Crystal; Space group; Case; Method; Remark; Result; observed
zircon-type BiVO₄; -; Bi-site Al, 1 in 6; DFT (PBEsol); -; "computed width of the largest electronic gap close to EF 2.524 eV; computed energy gap between occupied and unoccupied states 2.524 eV"; -
monoclinic SnPtSe₄; C2/m; -; HSE12s+SOC; -; "computed width of the largest electronic gap close to EF 0.914 eV; computed energy gap between occupied and unoccupied states 0.914 eV"; -
Ba2ZnO3; C2/c; -; r²SCANh; -; "computed width of the largest electronic gap close to EF 4.266 eV; computed energy gap between occupied and unoccupied states 4.266 eV"; -
triclinic AgMnInTe₃; P1; neutral Ag-site vacancy, 36-atom cell; DFT (r2SCAN); -; "computed width of the largest electronic gap close to EF 1.001 eV; computed energy gap between occupied and unoccupied states 0.000 eV"; -
cubic LiLuNiSn; F-43m; -; r²SCAN-L; -; "computed width of the largest electronic gap close to EF 0.414 eV; computed energy gap between occupied and unoccupied states 0.414 eV"; -
tetragonal Sr₂SnO₄; P4₂/ncm; Sn-site Na, 1 in 4; HISS; -; "computed width of the largest electronic gap close to EF 2.008 eV; computed energy gap between occupied and unoccupied states 0.323 eV; net μ_spin per cell 3 μB; largest local spin magnetic moment μ_spin 0.878 μB"; undoped Sr2SnO4 (Cmce): optical gap 4.6 eV (roughly, at an unstated temperature, by optical absorption)
wolframite-type ZnMoO₄; -; -; DFT-LDA; -; "computed width of the largest electronic gap close to EF 2.162 eV; computed energy gap between occupied and unoccupied states 2.162 eV"; band gap 3.22 eV (wolframite)
monoclinic CaH₂PbO₂Br₂; Cm; Br-site Cl (site 2 of 2), 1 in 8; DFT (PBEsol); -; "computed width of the largest electronic gap close to EF 3.158 eV; computed energy gap between occupied and unoccupied states 3.158 eV"; -
monoclinic Al₅P₂As₂Sb; Cm; P-site Te (site 1 of 2), 1 in 10; DFT (r2SCAN); -; "computed width of the largest electronic gap close to EF 1.198 eV; computed energy gap between occupied and unoccupied states 0.000 eV"; -
akimotoite (MgSiO₃); -; -; DD-r²SCANH; -; "computed width of the largest electronic gap close to EF 10.23 eV; computed energy gap between occupied and unoccupied states 10.23 eV"; MgSiO3 (enstatite, Pbca): band gap 8.8 eV (300 K, normal-incidence specular reflectance)
trigonal SrRuOsO₆; P312; -; HSE12s; doubtful; "computed width of the largest electronic gap close to EF 1.746 eV; computed energy gap between occupied and unoccupied states 1.746 eV; largest local spin magnetic moment μ_spin 2.160 μB"; -
delafossite AgAlO₂; R-3m; Al-site Nb, 1 in 13; MS1; -; "computed width of the largest electronic gap close to EF 1.179 eV; computed energy gap between occupied and unoccupied states 0.089 eV"; undoped AgAlO2 (R-3m): optical gap 3.6 eV (powder, diffuse reflectance)
orthorhombic ZnGeO₃; Pnma; Zn-site Mg, 1 in 8; hybrid DFT (HSE06); -; "computed width of the largest electronic gap close to EF 4.143 eV; computed energy gap between occupied and unoccupied states 4.143 eV"; -
monoclinic MgZn₇O₈; C2; neutral O-site vacancy (site 3 of 4), 32-atom cell; DFT (PBEsol); -; "computed width of the largest electronic gap close to EF 1.618 eV; computed energy gap between occupied and unoccupied states 1.618 eV"; -
monoclinic Sr₂AgAuO₄; C2/m; neutral antisite Ag on the Sr sublattice, 24-atom cell; B3LYP; -; "computed width of the largest electronic gap close to EF 1.986 eV; computed energy gap between occupied and unoccupied states 0.000 eV; largest local spin magnetic moment μ_spin 0.214 μB"; -
K3Au3As2; R-3m; -; hybrid DFT (HSE06); -; "computed width of the largest electronic gap close to EF 1.632 eV; computed energy gap between occupied and unoccupied states 1.632 eV"; -